crystal; symmetry; theory; remark; net magnetic moment [μB per atom]; measured
CeCr₂Si₂C; P4/mmm; r2SCAN meta-GGA; -; 0.61; -
Tl₂SrSe₂; R3̄m; r2SCAN meta-GGA; -; 0.00; -
Ca₂OSe; Pmmn; HSE06 hybrid DFT; -; 0.00; -
La₃Ni₂Si₂N₃; I4/mmm; r2SCAN+rVV10; -; 0.00; -
CdGaSbS; R3m; r2SCAN meta-GGA; -; 0.00; -
Fe₇Ni; Im3̄m; r2SCAN meta-GGA; -; 2.46; -
zinc cyanamide (ZnCN₂); I4̄2d; HSE06 hybrid DFT; -; 0.00; -
Th3P4-type La₃Te₄; -; r2SCAN meta-GGA; -; 0.00; -
alpha-gallium oxyhydroxide; -; HSE06 hybrid DFT; -; 0.00; -
Cs₂P₂S₆; Immm; r2SCAN+rVV10; -; 0.00; -
CaCuMn2O6; C2/m; r2SCAN+U; -; 0.00; -
Sc2GeTe4; C2/m; HSEsol; -; 0.00; -
AgZnInTe₃; C222; r2SCAN meta-GGA; -; 0.00; -
HfCoGa₅; P4/mmm; r2SCAN meta-GGA; -; 0.00; -
Ba3RhO5; Immm; r2SCAN meta-GGA; the magnetic order is undecided; 0.11; -
LiZrSb; P4/nmm; r2SCAN+D4; -; 0.00; -
La4SbTe7; P-4m2; DFT (PBEsol); -; 0.00; -
Bi₄Te₅Se; C2/m; r2SCAN+rVV10; -; 0.00; -
LiCaNi₂Ge₂; Pmn2₁; r2SCAN meta-GGA; -; 0.00; -
1T-FeCl2; P-3m1; r2SCAN+rVV10; the magnetic order is undecided; 1.33; FeCl2 (R-3m): saturation moment per atom = 1.467 μB (single crystal, in a saturating field, 4.2 K, saturation magnetisation above the metamagnetic transition)
AgSbSe; Pnma; r2SCAN meta-GGA; -; 0.00; -
Ca₂BiScO₆; P2₁/c; r2SCAN+rVV10; -; 0.00; -
Mg₂CrO₄; Fd3̄m; r2SCAN+U; -; 0.00; -
Ba₃Sb₂O₆; P1̄; r2SCAN meta-GGA; -; 0.00; -